With HSE06, we obtain for WCuBa2O6 (I4/mmm) a maximum site-projected spin moment of 0.774 Bohr magnetons.
With HSE06, we obtain for Ta7Ge (Pm-3) (on the lattice of V7Ge) a ν_H of 0.357, a longitudinal sound speed in the polycrystalline material of 6.115 km/s, a transverse sound velocity v_t of the polycrystalline aggregate of 2.886 km/s and a Debye temperature from elastic wave velocities of 410.0 K.
Calculations on AsO2 (Pmna) with vdW-DF-C09 (remark: doubtful: it relaxed to a cell whose proportions differ from the given one's by over 8%) yield an electronic DOS in a window of about ±0.4 eV centered on the Fermi energy of 0.038 states/eV per atom.
With MS-B86bl, we obtain for cubic perovskite RuBaO3 a net magnetization of 0.41 μ_B/atom. Measurements on it find a saturation moment per atom of 0.16 μB (3C cubic perovskite).
Calculations on C10Cl8 (P2_1/c) with HSE06+D3 yield an average distance from the Cl site to the atoms in its nearest-neighbour shell of 1.702 Å.
Calculations on Ga6Ni2Co3Rh (I4/mmm) with MACE-MPA-0 (machine-learned potential) (remark: without LO-TO splitting) yield a highest optical phonon frequency at Γ of 236 cm-1.
Calculations on VHf3S2Se6 (P3m1) with LDA yield a calculated band gap of 0.00 eV.
Calculations on ZrS2I2 (P-1) with r2SCAN+D3(BJ) yield an electron band mass of 1.96 m₀.